Calculated properties

Crystal & Space group & System & experimental value & Functional & Remark & Highest phonon wavenumber at q = 0 (without LO–TO splitting) [cm-1] \\
\hline
Sr$_2$Y$_2$CuAgO$_8$ & Amm2 & - & - & MACE-MPA-0 (machine-learned potential) & without LO-TO splitting & 660 \\
C12H30I4N2 & C2/m & - & highest zone-centre phonon = 3011 cm⁻¹ (ATR infrared) & r2SCAN+D3(BJ)-ATM & without LO-TO splitting & 3172 \\
FeAu$_3$F$_7$ & Cmmm & - & - & PET-OMat-S (machine-learned potential) & doubtful: it relaxed to a cell whose proportions differ from the given one's by over 8%; without LO-TO splitting & 498 \\
Lu$_6$Zn$_4$CdSi & Cmmm & - & - & PET-MAD-S 1.6 (machine-learned potential) & without LO-TO splitting & 248 \\
Ru7Si2O12 & C2/c & on the lattice of Fe7Si2O12 & - & r²SCAN & doubtful: the cells may be in different spin or electronic states, so their differences needn't come from the stated change; without LO-TO splitting & 903 \\
Ta6WMo & I4/mmm & - & - & EAM (force field) & without LO-TO splitting & 203 \\
Ta$_4$CoFe$_3$ & P4/mmm & - & - & PET-OMat-S (machine-learned potential) & without LO-TO splitting & 210 \\
Co$_6$Pd$_2$Sn$_3$Sb & Pmm2 & - & - & MACE-MPA-0 (machine-learned potential) & without LO-TO splitting & 228 \\
body-centered tetragonal NbO$_2$ & I4$_1$/a & - & - & MACE-MPA-0 (machine-learned potential) & without LO-TO splitting & 627 \\
B4 MgSe & - & -0.75% uniaxial strain along [1-100] & - & GGA-PBEsol & without LO-TO splitting & 291 \\
Hg3BeS4 & Amm2 & - & - & GGA-PBEsol & without LO-TO splitting & 487 \\
Mg3HgS3Se & Amm2 & - & - & r²SCAN & without LO-TO splitting & 344 \\
Sn$_4$Ge$_2$STe$_5$ & P3m1 & - & - & MACE-MPA-0 (machine-learned potential) & without LO-TO splitting & 191 \\
MgCu$_2$F$_{12}$ & P$\bar{4}$m2 & - & - & SevenNet-l3i5+D3(BJ) (machine-learned potential) & without LO-TO splitting & 601 \\
V$_5$MoC$_4$ & P4/m & - & - & GFN1-xTB (tight binding) & without LO-TO splitting & 1192 \\
Co$_6$CuNi$_5$ & Immm & - & - & MACE-MPA-0 (machine-learned potential) & without LO-TO splitting & 247 \\
Hf$_2$Zn$_3$Al$_3$ & Pmmm & - & - & GGA-PBEsol & without LO-TO splitting & 336 \\
ordered MgS$_{0.8}$Te$_{0.2}$ & I$\bar{4}$ & - & - & SevenNet-0 (machine-learned potential) & without LO-TO splitting & 296 \\
CsTaI$_6$ & C2/m & - & - & PET-OMat-S (machine-learned potential) & without LO-TO splitting & 157 \\
FeCoAl$_2$ & P4/mmm & - & - & r²SCAN & doubtful: it relaxed to a cell whose proportions differ from the given one's by over 8%; without LO-TO splitting & 359 \\
Ta2Mo4C3 & Cm & - & - & PET-OMat-S (machine-learned potential) & without LO-TO splitting & 667 \\
Pd$_2$Ge$_3$ & P6$_3$/mmc & - & - & GGA-PBEsol & without LO-TO splitting & 225 \\
Ti$_2$Si$_3$C$_5$ & I$\bar{4}$m2 & - & - & MACE-MPA-0 (machine-learned potential) & without LO-TO splitting & 698 \\
Ta$_4$IrRhCo$_2$ & Amm2 & - & - & MACE-MPA-0 (machine-learned potential) & without LO-TO splitting & 179 \\